Calculated properties

Q: What does r2SCAN+D3(BJ) give for thallium on the magnesium site in ZnMgK₂F₆ [No. 225] (14.3% Tl)?
A: The computed largest gap near E_F is 3.257 eV and the computed energy of the lowest unoccupied state relative to the highest occupied state is 0.547 eV.

Q: What does PBE+D4 give for C substituting for N in wurtzite AlN [P63mc] (1 in 18)?
A: The computed largest gap near E_F is 3.413 eV and the computed energy of the lowest unoccupied state relative to the highest occupied state is 0.244 eV.
In the lab, undoped AlN (wurtzite, P63mc) shows a band gap of 5.9 eV (300 K).

Task: estimate the HSE06@PBE result for fluorine on the oxygen site (site 2 of 2) in ordered Ge₀.₅Si₀.₅O₂ [No. 20] (1 in 16) (remark: doubtful).
Answer: computed largest gap near E_F 2.225 eV

Task: estimate the RPBE result for ordered Si₀.₅Ge₀.₅ [No. 156].
Answer: computed largest gap near E_F 0.429 eV and computed energy of the lowest unoccupied state relative to the highest occupied state 0.429 eV
Experiment gives Si0.5Ge0.5 (alloy, amorphous) an optical gap of 1.43 eV (film, hydrogenated a-Si,Ge:H, about 50 at.% Ge, magnetron sputtered, Tauc plot).

Q: What does PW91 give for SnGe3Si2N8 [Imm2]?
A: The computed largest gap near E_F is 2.227 eV and the computed energy of the lowest unoccupied state relative to the highest occupied state is 2.227 eV.

Q: What does LDA give for MoSSe [No. 164]?
A: The computed largest gap near E_F is 0.636 eV and the computed energy of the lowest unoccupied state relative to the highest occupied state is 0.636 eV.
When MoSSe (P3m1) is measured, the band gap is 1.96 eV (film, 1 layer, 13 K, scanning tunnelling spectroscopy).

Task: estimate the LDA result for cadmium on the aluminum site in Al₂YLaO₆ [No. 44] (1 in 8).
Answer: computed largest gap near E_F 3.816 eV and computed energy of the lowest unoccupied state relative to the highest occupied state 0.000 eV

Task: estimate the PBE result for MoZrHf₂O₈ [No. 38].
Answer: computed largest gap near E_F 1.389 eV and computed energy of the lowest unoccupied state relative to the highest occupied state 0.767 eV

Q: What does revPBE give for a neutral scandium antisite on the indium site in Ga₂InScO₆ [No. 146] (40-atom cell)?
A: The computed largest gap near E_F is 3.315 eV and the computed energy of the lowest unoccupied state relative to the highest occupied state is 3.315 eV.

Q: What does PBE0 give for BNT [No. 146]?
A: The computed largest gap near E_F is 4.833 eV and the computed energy of the lowest unoccupied state relative to the highest occupied state is 4.833 eV.
Experimentally, Na0.5Bi0.5TiO3 (alloy, R3c) has an optical gap of 3.03 eV (ceramic, direct-gap Tauc extrapolation, UV-visible Tauc plot).

Q: What does PBE give for a neutral O vacancy (site 4 of 4) in HfZrO4 [P21/m] (24-atom cell)?
A: The computed largest gap near E_F is 2.648 eV and the computed energy of the lowest unoccupied state relative to the highest occupied state is 1.057 eV.

Task: estimate the PBEsol result for a neutral oxygen vacancy (next to 1 Al and 2 Ta) in aluminum orthotantalate [No. 13] (24-atom cell).
Answer: computed largest gap near E_F 2.305 eV and computed energy of the lowest unoccupied state relative to the highest occupied state 0.979 eV